{"compound": "Hf2NbS10Zr2", "space_group": "No. 156", "system": "at 2 GPa", "method": "LDA", "electronic density of states near the Fermi level (within about 0.4 eV) [states/eV per atom]": 0.206}
{"compound": "Zn4Sn2Te3Se3", "space_group": "C2/m", "method": "HSE", "calculated electronic band gap [eV]": 0.34}
{"compound": "CSe2", "space_group": "Pbcn", "system": "at 6 GPa", "method": "r2SCAN+D3(BJ)", "volume [A^3/atom]": 21.2}
{"compound": "Ba4BiBrTe2", "space_group": "No. 139", "method": "PBEsol0", "calculated direct band gap [eV]": 1.720}
{"compound": "Ni2O7Sc2", "space_group": "No. 227", "method": "PBEsol+DMFT", "long-time d-shell moment in the paramagnet (maximum over sites) [Bohr magnetons]": 0.000, "maximum instantaneous local moment of a d shell [Bohr magnetons]": 1.197}
{"compound": "ZrGeO4 (zirconium orthogermanate)", "space_group": "No. 125", "system": "-1% biaxial strain in the (001) plane", "method": "GW (G0W0@r2SCAN)", "calculated direct band gap [eV]": 5.648}
{"compound": "AuI4Li3", "space_group": "No. 38", "system": "on the lattice of Li3AgI4", "method": "r²SCAN", "calculated direct band gap [eV]": 1.984}
{"compound": "AlN3Ti4", "space_group": "No. 194", "system": "-1.2% biaxial strain in the (0001) plane", "method": "GGA-PBEsol", "strain perpendicular to the (0001) plane [%]": 0.728}
{"compound": "Ru4Co", "space_group": "Immm", "method": "GGA-PBEsol", "calculated electronic band gap [eV]": 0.00}
{"compound": "AsGa3Te3", "space_group": "No. 160", "method": "GGA-PBEsol", "electronic density of states near the Fermi level (within about 0.2 eV) [states/eV per atom]": 0.269}
{"compound": "Ga2S2Se3", "space_group": "No. 8", "method": "r²SCAN", "θD from the mean sound velocity [K]": 265.5}
{"compound": "Li5HF4", "space_group": "R-3m", "system": "+4.5% biaxial strain in the (0001) plane, other dimensions held", "method": "LDA", "remark": "doubtful", "electron effective mass m* [mₑ]": 0.75}
{"compound": "C6H2B2Cl2O4", "space_group": "No. 2", "method": "LDA", "volume [A^3/atom]": 11.8, "observed": "volume = 13.04 Å³/atom (100 K, diffraction)"}
{"compound": "Se6Sn2Te", "space_group": "No. 162", "method": "r2SCAN+D3(BJ)", "volume [A^3/atom]": 26.9}
{"compound": "BBrH5N", "space_group": "No. 36", "method": "HSE06+D3", "volume [A^3/atom]": 11.0}
{"compound": "Al4Co3", "space_group": "No. 139", "system": "+1.5% biaxial strain in the (001) plane", "method": "OFR2", "net spin moment [μ_B/atom]": 0.40}
{"compound": "F6WY", "space_group": "No. 225", "system": "-0.5% biaxial strain in the (001) plane", "method": "r²SCAN", "density [g/cm^3]": 4.323, "mean distance to the closest neighbouring atom [Å]": 2.053, "minimum first-shell coordination distance d_min of Y [Å]": 2.161, "maximum first-shell bond length around yttrium [Å]": 2.174, "strain perpendicular to the (001) plane [%]": 0.084}
{"compound": "BaMg2LaCo", "space_group": "P4/mmm", "method": "SevenNet-l3i5 (machine-learned potential)", "remark": "without LO-TO splitting", "highest-frequency Γ mode without LO–TO splitting [cm-1]": 213}
{"compound": "Bi2Cr2Ra", "space_group": "No. 139", "system": "+1% biaxial strain in the (110) plane", "method": "GGA-PBEsol", "volume [A^3/atom]": 28.4}
{"compound": "Sr3FeBi2O9", "space_group": "P-3m1", "method": "SevenNet-0 (machine-learned potential)", "min. optical phonon freq. at Γ (imag. as negative) [cm-1]": -154.0}
{"compound": "CdPb3SSe3", "space_group": "No. 8", "method": "r²SCAN", "volume [A^3/atom]": 27.1}
{"compound": "MgPb2S5Sn2", "space_group": "No. 160", "method": "GGA-PBEsol", "electronic density of states near the Fermi level (within about 0.2 eV) [states/eV per atom]": 0.025}
{"compound": "YAuGa", "space_group": "C2/m", "method": "r2SCAN+rVV10", "volume [A^3/atom]": 20.4}
{"compound": "BiCa2O6Sc", "space_group": "No. 148", "method": "r²SCAN", "electron effective mass m* [mₑ]": 0.77}
{"compound": "NiAs-type IrSn", "system": "at 12 GPa", "method": "GGA-PBEsol", "volume [A^3/atom]": 18.0, "observed": "IrSn (P63/mmc) at ambient pressure: volume = 19.05 Å³/atom (diffraction)"}
{"compound": "S2Se2TiW", "space_group": "No. 164", "method": "HLE17", "calculated electronic band gap [eV]": 0.00}
{"compound": "ZnP2 (zinc diphosphide)", "space_group": "No. 33", "system": "at 10 GPa", "method": "HSE", "electron effective mass m* [mₑ]": 0.43}
{"compound": "Rb2PbTe2", "space_group": "Ibam", "system": "+1.5% biaxial strain in the (001) plane", "method": "GGA-PBEsol", "electron effective mass m* [mₑ]": 0.96}
{"compound": "brannerite-type zinc metavanadate", "system": "-2% uniaxial strain along [001]", "method": "vdW-DF-cx", "direction-averaged hole mass mh (harmonic mean) [mₑ]": 1.232}
{"compound": "Cu2ZnGeS4 (CZGS)", "space_group": "No. 40", "system": "-3% biaxial strain in the (001) plane", "method": "PET-MAD-S 1.6 (machine-learned potential)", "E_strain [meV/atom]": 9.515, "⟨σ∥⟩ (tension positive) [GPa]": -2.797}
{"compound": "dhcp aluminium", "space_group": "No. 194", "system": "+2.25% biaxial strain in the (0001) plane", "method": "MS2", "volume [A^3/atom]": 16.8, "observed": "unstrained Al (Fm-3m): volume = 16.41 Å³/atom (diffraction)"}
{"compound": "As3In4SbSn4", "space_group": "No. 215", "method": "GGA-PBEsol", "E_form [eV/atom]": 0.18}